Simulation summary

Formula	Symmetry	System	Functional	Remark	Result	experiment
ScHfIr4	F-43m	-	PBEsol	-	ΔHf -0.68 eV/atom	-
ZnGaPS	R3m	-1% biaxial strain in the (0001) plane	r²SCAN	-	calculated band gap Eg 2.17 eV	-
GeBiSbS4	-	sheet	PBE	doubtful	IP 5.74 eV	-
zinc sulphide	P63mc	at 12 GPa, started as wurtzite	PET-MAD-S 1.6 (machine-learned potential)	-	ΔH relative to R3m 3.23 meV per atom	-
niobium nitride	P63mc	-	PBE	-	ΔHf -0.75 eV/atom	NbN (phase not stated): formation enthalpy -1.225 eV/atom (298.15 K)
MnP-type FeP	Pnma	-	PBEsol	-	lattice parameter a 5.103 Å; unit cell dimension b 3.007 Å; length of lattice vector c 5.716 Å; theoretical density 6.575 g/cm3; nearest-neighbor distance averaged over all atoms 2.207 Å; smallest first-neighbour distance of phosphorus 2.207 Å	a = 5.197, b = 3.099, c = 5.794 Å (orthorhombic MnP-type, 300 K, Pnma setting, diffraction, on the paper's own axes), density 6.07 g/cm³ (MnP type, 298 K)
BaO	P4/nmm	on the lattice of PbO	r²SCAN	-	CBM effective mass 0.51 mₑ	unstrained BaO (phase not stated): electron mass 0.86 m_e (500 to 700 K, polaron, Hall mobility)
CoIr3Sn4	R3	-	r²SCAN	doubtful: it includes the strain energy of another functional's geometry	ΔHf 0.02 eV/atom	-
Ni8Ge3Si5	Cm	-1.6% uniaxial strain along [010]	PBEsol	-	longest Si–X distance (X = first-shell neighbor) 2.729 Å; mean transverse strain ε_trans 0.684 %	-
β-silicon nitride	-	-2.4% biaxial strain in the (0001) plane	PBEsol	-	lowest zone-center optical phonon frequency (negative if imaginary) 154.3 cm⁻¹	-
Ti3AlN4	Pm-3m	-	PBE	-	theoretical density 5.004 g/cm3; nearest-neighbor distance averaged over all atoms 2.110 Å; lattice parameter a 4.221 Å; mean bond length between the Al site and its 6 nearest neighbours 2.110 Å	-
Cu2FeF4	P4122	-	r²SCAN	-	magnetic moment 0.00 μB per atom	-
Ga5AlAs6	P3m1	+1.2% biaxial strain in the (0001) plane	GFN1-xTB (tight binding)	-	mean atomic volume 24.1 Å^3/atom	-
CdLaYO4	I4mm	-	r²SCAN	-	hole effective mass (harmonic mean over directions) 1.200 mₑ	-
Si2GeO6	C2	-	PBE	doubtful	hole effective mass (harmonic mean over directions) 3.464 mₑ	-
W2S3Se	P3m1	-1.2% biaxial strain in the (0001) plane	PBE+D3(BJ)	-	mean atomic volume 17.6 Å^3/atom	-
AgCrTe2	P-3m1	-	vdW-DF-cx	-	ΔHf -0.04 eV/atom	-
zinc blende copper(I) chloride	-	-	PBE	-	theoretical density 4.083 g/cm3; nearest-neighbor distance averaged over all atoms 2.356 Å; lattice parameter a 5.441 Å; minimum Cu–neighbor distance d_min 2.356 Å	density 4.14 g/cm³ (cubic, 298 K), a = 5.4 Å (sphalerite)
1T-hafnium disulfide	P-3m1	-3% biaxial strain in the (0001) plane	LDA	-	mean atomic volume 19.8 Å^3/atom	-
Hf2Sn2S7Te	Cm	at 2 GPa	r²SCAN	-	longest Te–X distance (X = first-shell neighbor) 2.924 Å; relative change in volume ΔV/V0 -4.272 %	-
Ni2HfTiO6	R3	-	RPBE	-	mean atomic volume 11.2 Å^3/atom	-
Ga4AlN5	R3m	-	PBEsol	-	ΔHf -0.79 eV/atom	-
perovskite potassium cobalt fluoride	Pm-3m	-	PBEsol	-	ΔHf -2.12 eV/atom	-
CaAg4Cd2Sn	R-3m	-	r²SCAN+rVV10	-	D(E) averaged from about 0.2 eV below to about 0.2 eV above EF 0.349 states/eV per atom	-
La2WMoN6	Pmm2	at 10 GPa	SCAN	-	D(E) averaged from about 0.2 eV below to about 0.2 eV above EF 0.090 states/eV per atom	-
CuAl3	P4/mmm	-	r²SCAN	-	bulk modulus K 106 GPa	-
HfZrTi2O8	C222	+1.5% uniaxial strain along [010]	PBE	-	calculated Eg^dir 2.260 eV	-
La2S2Se	P-3m1	-	PBE+D3(BJ)	-	ΔHf -1.68 eV/atom	-
SiGe	P63/mmc	-	PBE+D2	doubtful	D(E) averaged from about 0.2 eV below to about 0.2 eV above EF 0.354 states/eV per atom	-
Ga4P2AsSb	Cm	-	GFN1-xTB (tight binding)	-	mean atomic volume 24.3 Å^3/atom	-
Na3NbO8	I-42m	-1% biaxial strain in the (001) plane	PBEsol	-	calculated Eg^dir 2.621 eV	-
RbCdGeAs2	P-1	-	PBE	doubtful	hole effective mass (harmonic mean over directions) 0.815 mₑ	-